First-principles data

B3LYP gives Ag2InGaGeO6 (C2, no. 5) an average volume per atom of 14.2 Å^3/atom. r2SCAN+D3(BJ) gives InGa3Sb2As2 (R3m, no. 160) an average volume per atom of 26.8 Å^3/atom. WC gives Na2MgGeSe4 (I-4, no. 82) (pressure: 1 GPa) (remark: doubtful: it relaxed to a cell whose proportions differ from the given one's by over 8%) an average volume per atom of 25.3 Å^3/atom. HSE06+D3(BJ) predicts that La2Se2S (R-3m, no. 166) has an average volume per atom of 29.9 Å^3/atom. HSE06 gives BeZnSi2Sb4 (I-4, no. 82) an average volume per atom of 25.9 Å^3/atom. PET-MAD-S 1.6 (machine-learned potential) gives Y4HfZrN6 (C2/m, no. 12) (-3.6% (001) biaxial strain) an average volume per atom of 12.9 Å^3/atom. HSE06 gives CaF2-type NiSi2 (+2.4% (111) biaxial strain) an average volume per atom of 13.4 Å^3/atom. Experimentally, unstrained NiSi2 (Fm-3m) has a volume of 13.17 Å³/atom (diffraction). SG4 predicts that BaPdIn (P-6m2, no. 187) has an average volume per atom of 28.9 Å^3/atom. HISS+SOC predicts that La2CuSi (Amm2, no. 38) has an average volume per atom of 26.2 Å^3/atom. PBEsol predicts that Mg5S3SeTe (Imm2) (at 2 GPa) has an average volume per atom of 24.2 Å^3/atom. PET-OMat-S (machine-learned potential) predicts that SrCdO2 (R-3m) has an average volume per atom of 15.4 Å^3/atom. PBEsol predicts that YbNi2Si2 (I4/mmm) (+1.5% biaxial strain in the (100) plane) has an average volume per atom of 14.6 Å^3/atom. rVV10 gives TiPt2S6 (C2/m, no. 12) an average volume per atom of 20.3 Å^3/atom. r2SCAN+D3(BJ) gives HgGaI4 (P-1, no. 2) an average volume per atom of 39.1 Å^3/atom. r2SCAN gives Ni2Sn (P4/nmm) an average volume per atom of 14.1 Å^3/atom. r2SCAN gives MgP (P-62m, no. 189) an average volume per atom of 18.6 Å^3/atom. PBEsol gives ScAgTe2 (P3m1, no. 156) an average volume per atom of 28.0 Å^3/atom. SevenNet-l3i5 (machine-learned potential) predicts that B4PAs2Sb (R3m, no. 160) (+1% (11-20) biaxial strain) has an average volume per atom of 14.5 Å^3/atom. vdW-DF3-opt2 predicts that HfTa3Nb2C6 (P3m1) has an average volume per atom of 11.3 Å^3/atom. HSE06 predicts that InGa4P2As3 (R3m, no. 160) (pressure: 4 GPa) has an average volume per atom of 21.9 Å^3/atom. PBEsol predicts that ZnInAl3 (Cm, no. 8) has an average volume per atom of 19.1 Å^3/atom. SevenNet-0 (machine-learned potential) gives YGe (P2_1/m, no. 11) an average volume per atom of 23.1 Å^3/atom. PET-OMat-S (machine-learned potential) predicts that NbPtAl2 (Cmmm, no. 65) has an average volume per atom of 15.8 Å^3/atom. r2SCAN predicts that Mg2Pb3S4Se (R3m, no. 160) has an average volume per atom of 30.0 Å^3/atom.